First-principles data

AuCuIn8 [C222] / rSCAN (remark: doubtful: the k-mesh, or the interpolation on it, may be too coarse) / DOS within ~0.2 eV of EF: 0.366 states/eV per atom
PtPdNi2Si4 [Pm] / LDA / DOS within ~0.2 eV of EF: 0.248 states/eV per atom
ZrMoGeSi3 [Amm2] / PBE / DOS within ~0.2 eV of EF: 0.399 states/eV per atom
LiOsO3 [R-3c], +1.5% biaxial strain in the (0001) plane / r²SCAN / DOS within ~0.2 eV of EF: 0.517 states/eV per atom / E_strain: 4.020 meV/atom / average in-plane stress (tensile positive): 4.407 GPa
PtTe2 [P-3m1] / optB88-vdW / DOS within ~0.2 eV of EF: 0.411 states/eV per atom / Voigt–Reuss–Hill shear modulus: 26.91 GPa / E_Hill: 67.76 GPa / elastic modulus C11: 135.6 GPa / elastic modulus C12: 43.59 GPa / elastic modulus C13: 28.15 GPa
Fe2CoNi [P4/mmm], -0.75% biaxial strain in the (001) plane / LDA / DOS within ~0.2 eV of EF: 1.294 states/eV per atom / Fermi velocity averaged over the Fermi surface: 2.215 10⁵ m/s / spin polarization around the Fermi energy: -75.96 % / maximum spin magnetic moment on a single atom: 2.659 Bohr magnetons
ZrTiNbN3 [Imm2] / WC / DOS within ~0.2 eV of EF: 0.404 states/eV per atom
NiO [Fm-3m] / PBE / DOS within ~0.2 eV of EF: 0.559 states/eV per atom / Fermi velocity averaged over the Fermi surface: 2.874 10⁵ m/s / spin polarization around the Fermi energy: 8.54 % / maximum spin magnetic moment on a single atom: 1.453 Bohr magnetons; vs experiment: ordered moment 1.8 μB (for Ni, antiferromagnetic)
ZrTiGe2 [Pmma], +4.5% shear strain between [010] and [001] / PBEsol / DOS within ~0.2 eV of EF: 0.493 states/eV per atom / E_strain: 3.671 meV/atom / tangential stress: 1.419 GPa
Nb4VC5 [R-3m] / PBEsol / DOS within ~0.2 eV of EF: 0.422 states/eV per atom
KNaFe4As4 [Cmmm], moments aligned ferromagnetically / PBEsol / DOS within ~0.2 eV of EF: 0.896 states/eV per atom / spin polarization around the Fermi energy: -63.12 % / maximum spin magnetic moment on a single atom: 0.850 Bohr magnetons
Ba2TaSnO6 [P4/mmm], (001)-plane biaxial strain: +1.2% / WC (remark: doubtful) / DOS within ~0.2 eV of EF: 0.096 states/eV per atom
PdNiGeSi [Pm], +0.8% uniaxial strain along [100] / PBE / DOS within ~0.2 eV of EF: 0.299 states/eV per atom
HfMoS4 [P-6m2], (0001) plane strained biaxially by -1.5%, remaining dimensions unchanged / PBE+D3(BJ) (remark: doubtful) / DOS within ~0.2 eV of EF: 0.127 states/eV per atom
antiperovskite Sc3InN, (001)-plane biaxial strain: -3% / PBEsol / DOS within ~0.2 eV of EF: 0.439 states/eV per atom / E_strain: 27.97 meV/atom / average in-plane stress (tensile positive): -9.215 GPa
fcc Al, under 8 GPa / AM05 / DOS within ~0.2 eV of EF: 0.365 states/eV per atom / Fermi velocity averaged over the Fermi surface: 14.58 10⁵ m/s / unscreened plasma energy averaged over polarisation directions: 12.29 eV / directionally averaged resistivity–mean free path product: 5.183 10⁻¹⁶ Ω m²; vs experiment: Al (Fm-3m) at ambient pressure: plasma energy 15.2 eV (from fit of measured dielectric function to free-electron model, optical), product of resistivity and mean free path 7.6 10⁻¹⁶ Ω m² (single crystal, by Fuchs' model, residual resistivity against thickness)